Task: estimate the vdW-DF2 result for LuMnO$_{3}$ (lutetium manganite) (space group #185).
Answer: isotropic shear modulus 72.0 GPa, isotropic Young's modulus 186 GPa, isotropic Poisson's ratio 0.295, elastic constant C11 211 GPa, elastic constant C12 100 GPa and elastic constant C13 115 GPa

Q: What does r2SCANh give for C15 NbCo2 (space group Fd-3m)?
A: The lattice constant a is 6.794 Å.
Measurements on it find a = 6.777 Å (MgCu2 type).

Task: estimate the vdW-DF-cx result for szomolnokite (FeSO$_{4}$·H$_{2}$O).
Answer: elastic constant C33 69.2 GPa, elastic constant C44 25.8 GPa and elastic constant C66 26.1 GPa

Q: What does optB86b-vdW give for TaCl$_{5}$ (tantalum pentachloride) (space group #12)?
A: The volume is 26 Å³/atom.
When TaCl5 (C2/m) is measured, the volume is 26.38 Å³/atom (193 K, diffraction).

Task: estimate the SCAN result for ferroelectric sodium nitrite.
Answer: elastic constant C33 79.2 GPa, elastic constant C44 16.3 GPa and elastic constant C66 10.5 GPa

Q: What does PBE give for α-diantimony tetroxide?
A: The volume is 14 Å³/atom.
When it is measured, the volume is 12.81 Å³/atom (diffraction).

Task: estimate the r2SCANh result for BaMnO$_{3}$ (barium manganite) (space group #186).
Answer: formation energy -2.6 eV/atom

Q: What does r2SCANh give for Ba$_{6}$BiB$_{3}$S$_{12}$ (space group #14) (cell and ions relaxed in r2SCAN+rVV10)?
A: The calculated band gap is 3.5 eV.

Q: What does rev-vdW-DF2 give for Mn5Si3-type Zr5Si3 (space group P63/mcm)?
A: The formation energy is -0.8 eV/atom.
Measurements on it find a formation enthalpy of -146.7 kcal/mol (298 K).

Task: estimate the HISS result for SrGa$_{2}$S$_{4}$ (strontium thiogallate) (space group #70) (at the r²SCAN equilibrium geometry).
Answer: calculated band gap 4.4 eV
Measurements on it find a band gap of 4.4 eV (orthorhombic).

Q: What does r2SCAN+rVV10 give for Lu$_{5}$Si$_{3}$ (space group #193)?
A: The cohesive energy is 5.46 eV per atom.

Q: What does optB86b-vdW give for Sc$_{2}$Al (space group #194)?
A: The volume is 21 Å³/atom.

Task: estimate the r2SCAN+rVV10 result for beta-potassium chromate(VI) (remark: the highest of several in any direction).
Answer: LO phonon at Γ 992 cm⁻¹

Task: estimate the r2SCAN result for auricupride (Cu$_{3}$Au).
Answer: longitudinal speed of sound 4.31 km/s, transverse speed of sound 2.04 km/s and Debye temperature 287 K
As measured, it has a Debye temperature of 285 K (calorimetric, ordered).

Task: estimate the OFR2 result for PtAs$_{2}$ (platinum diarsenide) (space group #205).
Answer: lattice constant a 5.986 Å
As measured, it has a = 5.967 Å (pyrite type, X-ray diffraction).

Task: estimate the HSEsol result for SrMn$_{2}$As$_{2}$ (space group #164).
Answer: lattice constant a 4.293 Å and lattice constant c 7.233 Å
When SrMn2As2 (P-3m1) is measured, a = 4.29, c = 7.24 Å (trigonal, corrugated honeycomb Mn layers, single crystal, 5 K, single-crystal neutron diffraction).

Task: estimate the MS2 result for W (space group Im-3m).
Answer: bulk modulus 333 GPa
Experiment gives it a bulk modulus of 323 GPa (bcc).

Task: estimate the BEEF-vdW result for B1 rubidium fluoride.
Answer: calculated band gap 5.5 eV
In experiments on it, the optical gap is 9.5 eV (lowest absorption peak).

Q: What does MS2 give for ScSI (space group #59)?
A: The volume is 32 Å³/atom.

Q: What does RPA give for wurtzite cadmium selenide (space group #186) (cell and ions relaxed in r2SCAN+rVV10)?
A: The bulk modulus is 54 GPa.
Measurements on CdSe (P63mc) find a bulk modulus of 53 GPa.

Q: What does PBEsol with ACBN0's U's give for Ba$_{2}$B$_{6}$O$_{9}$(OH)$_{4}$ (space group #4) (at the r²SCAN equilibrium geometry)?
A: The calculated band gap is 7.8 eV.

Task: estimate the TASK result for mohite (dicopper tin trisulfide) (at the r²SCAN equilibrium geometry).
Answer: calculated least direct gap 0.16 eV

Task: estimate the RPBE result for Ca4GdO(BO3)3 (space group Cm).
Answer: bulk modulus 86 GPa

Task: estimate the PBE+D3 result for alpha-beryllium sulphate.
Answer: volume 12 Å³/atom
As measured, it has a volume of 11.59 Å³/atom (diffraction).